{"formula": "AlB2-type hafnium diboride", "case": "-1.5% uniaxial strain along [0001]", "xc": "PBE", "volume [Å3/atom]": 9.9, "observed": "unstrained HfB2 (P6/mmm): volume = 9.90 Å³/atom (diffraction)"}
{"formula": "AgCu7O4", "sg": "R-3m", "xc": "HSE06+D3(BJ)", "computed E_g^dir [eV]": 1.944}
{"formula": "tetragonal Ca1 H1 Mg1 N1", "sg": "No. 109", "case": "-1.5% biaxial strain in the (100) plane", "xc": "r2SCAN0", "computed band gap [eV]": 3.61}
{"formula": "trigonal B5 N6 Sb1", "sg": "No. 156", "xc": "r2SCAN+D3(BJ)", "volume [Å3/atom]": 10.8}
{"formula": "K2NiF4-type Pr2NiO4", "xc": "PBEsol", "heat of formation [eV/atom]": -2.80}
{"formula": "hexagonal B2 Co3 Zr1", "sg": "No. 191", "case": "+2% uniaxial strain along [11-20]", "xc": "PBE", "remark": "without LO-TO splitting", "highest optical phonon frequency at Γ [cm⁻¹]": 659}
{"formula": "monoclinic Cr2 Hf1 N4 Ti1", "sg": "No. 10", "xc": "PBE", "remark": "doubtful: it includes the strain energy of another functional's geometry", "heat of formation [eV/atom]": -1.03}
{"formula": "tetragonal As4 Ga1 In2 Sb1", "sg": "No. 82", "xc": "rev-vdW-DF2", "volume [Å3/atom]": 29.9}
{"formula": "trigonal P1 Se1 Te2 Y2", "sg": "No. 164", "case": "on the lattice of Y2PTe2S", "xc": "PBEsol", "density of states N(E) averaged over approximately E_F ± 0.2 eV [states/eV per atom]": 1.060}
{"formula": "trigonal Ga2 In1 O6 Sc1", "sg": "No. 156", "xc": "PBEsol", "lattice constant a [Å]": 3.315, "lattice parameter c [Å]": 12.16, "theoretical density [g/cm^3]": 5.673, "nearest-neighbor distance averaged over all atoms [Å]": 2.015, "distance from indium to the closest atom in its first coordination shell [Å]": 2.189, "longest center-to-vertex distance in the In coordination polyhedron [Å]": 2.199}
{"formula": "trigonal S2 Se1 Zn3", "sg": "No. 156", "case": "+1.2% biaxial strain in the (11-20) plane", "xc": "PBE", "volume [Å3/atom]": 21.6}
{"formula": "hexagonal GeSe (germanium selenide)", "sg": "No. 186", "xc": "PET-OMat-S (machine-learned potential)", "remark": "doubtful: it includes the strain energy of another functional's geometry", "heat of formation [eV/atom]": -0.12, "observed": "GeSe (Pnma): formation enthalpy = -50.3 kJ/mol (298.15 K)"}